Q: What does r²SCAN give for the (110) face of beta-cristobalite SiO2 (I-42d) (10.7 Å slab)?
A: The valence band maximum below the vacuum level is 8.52 eV.
Experiment gives SiO2 (amorphous) an ionisation energy of 9.4 eV.

Q: What does GGA-PBEsol give for O-site N (N_{O}) (site 4 of 5) in ordered Mg0.2Zn0.8O (R3m) (x_N = 6.67%)?
A: The lattice parameter along the a axis is 3.227 Å, the unit cell dimension c is 39.62 Å, the average distance from the dopant site to its 4 nearest neighbors is 1.995 Å and the relative change in volume per atom is 0.603 %.

Q: What does PET-OMAD-S (machine-learned potential) give for spinel GeSi2N4?
A: The enthalpy of formation is -0.89 eV/atom.

Task: estimate the GGA-PBEsol result for the (001) face of Au2Ti (I4/mmm) (8.5 Å slab).
Answer: net spin moment 0.06 μ_B/atom

Q: What does HSE06@PBE give for TlYBr4 (Cmmm)?
A: The calculated bandgap energy is 3.93 eV.

Task: estimate the r2SCAN+D3(BJ) result for TiHf2S6 (C2/m).
Answer: hole effective mass (harmonic mean over directions) 0.704 m_0

Q: What does PBE0 give for AlGa2N3 (P3m1) (+4.5% in-plane biaxial strain, (0001)-oriented (pseudocubic {111}))?
A: The calculated largest gap near E_F is 3.641 eV and the calculated HOMO-LUMO gap is 3.641 eV.
Experiment gives AlGa2N3 (alloy, P63mc) a band gap of 4.09 eV (film, photoluminescence peak).

Task: estimate the PBEsol+D3(BJ) result for a freestanding sheet of BiSbSeTe2 (C2/m) (1 ML).
Answer: cleaving energy 0.74 J m-2

Q: What does GGA-PBEsol give for O-site P (P_{O}) in TiO2 (P3_121) (1/18 substitution) (remark: doubtful: it includes the strain energy of another functional's geometry)?
A: The ΔE_sub is 6.06 eV.

Q: What does PET-OMAD-S (machine-learned potential) give for Mo2WTaS5Se3 (Pm) (remark: doubtful: it includes the strain energy of another functional's geometry)?
A: The enthalpy of formation is -0.89 eV/atom.

Q: What does SCAN give for neutral La on the Co site (La_{Co}) in Co2LaB2 (I4/mmm) (25-atom supercell)?
A: The density of states within about 0.4 eV of the Fermi energy is 0.531 states/eV per atom.

Task: estimate the PBE+D3 result for the (11-20) surface of CaCd2As2 (P-3m1) (8.9 Å film).
Answer: EA 3.87 eV

Task: estimate the r²SCAN result for the (110) face of NiFeB (Fmmm) (5.3 Å slab).
Answer: density of states within about 0.2 eV of the Fermi energy 0.569 states/eV per atom, spin polarization around the Fermi energy -46.99 % and largest atomic spin magnetic moment 3.002 Bohr magnetons

Q: What does DFT-LDA give for InSbTe3 (R3m) (remark: doubtful)?
A: The density of states within about 0.2 eV of the Fermi energy is 0.196 states/eV per atom.

Q: What does GGA-PBE give for Ag2CuSn (Pmmn)?
A: The density of states within about 0.2 eV of the Fermi energy is 0.297 states/eV per atom.

Task: estimate the GW (G0W0 from PBEsol) result for TiGeO4 (P63mc).
Answer: calculated bandgap energy 7.12 eV